Calculated properties

When monoclinic Na3Eu2BiS6 (space group #12) is calculated with HSE12s, the maximum atom-resolved spin moment is 5.940 μB.

Measurements on unstrained ZnSe0.5Te0.5 (alloy, F-43m) find a band gap of 2.12 eV. We ran PBEsol+D3 on rhombohedral ordered ZnSe0.5Te0.5 (space group #160) (+3% biaxial strain parallel to (0001)) and found that its calculated band gap Eg is 0.50 eV.

We ran DFT-PBEsol on tetragonal Ni3FeAl4 (space group #123) (remark: without LO-TO splitting) and found that its highest optical phonon frequency at Γ is 375 cm⁻¹.

When unstrained AgAlO2 (Pna21) is measured, the volume is 12.73 Å³/atom (diffraction). We ran PET-OMat-S (machine-learned potential) on AgAlO2 (space group Pna21) (+4.5% uniaxial strain along [001]) and found that its volume is 13.3 A^3/atom.

When rhombohedral MgZn3S2Te2 (space group #160) is calculated with PET-OMAD-S+D3(BJ) (machine-learned potential), the bulk modulus B0 is 58 GPa.

We ran HSE12 on Cr3Rh (space group Pm-3m) and found that its volume is 11.8 A^3/atom.

We ran PET-OMat-S (machine-learned potential) on tetragonal SRO (SrRuO3) (space group #140) (-1% biaxial strain parallel to (110)) (remark: without LO-TO splitting) and found that its highest optical phonon frequency at Γ is 656 cm⁻¹.

When rhombohedral Ti2AlN (space group #166) is calculated with PET-OMat-S (machine-learned potential), the volume is 13.4 A^3/atom.

We ran r2SCAN+rVV10 on cubic Sn3PbTe4 (space group #221) and found that its volume is 32.3 A^3/atom.

We ran SevenNet-l3i5 (machine-learned potential) on orthorhombic InCu (space group #51) and found that its formation energy from the elements is 0.07 eV atom⁻¹.

When cubic barium hexafluorogermanate (BaGeF6) (space group #225) is calculated with DFT-PBEsol, the bulk modulus B0 is 46 GPa.

When Ti4PN2S (space group P-6m2) is calculated with BEEF-vdW, the mean density of states in a window of roughly ±0.2 eV centred on EF is 0.418 states/eV per atom.

We ran r2SCAN+D3(BJ) on WTa2S5Te (space group P3m1) and found that its volume is 19.9 A^3/atom.

Measurements on LaScO3 (Pnma) find a volume of 13.31 Å³/atom (diffraction). We ran DFT (LDA) on monoclinic lanthanum scandate (LaScO3) (space group #11) and found that its volume is 15.2 A^3/atom.

We ran r2SCAN+rVV10 on chalcopyrite silver indium telluride (ε_[110] = +2.25%, uniaxial) and found that its E_strain is 1.968 meV/atom and its axial stress under uniaxial loading (tensile positive) is 0.839 GPa.

As measured, HfS2 (P-3m1) has a band gap of 2.0 eV (indirect). We ran DFT-HSE06 on tetragonal hafnium disulphide (HfS2) (space group #87) and found that its calculated band gap Eg is 2.06 eV.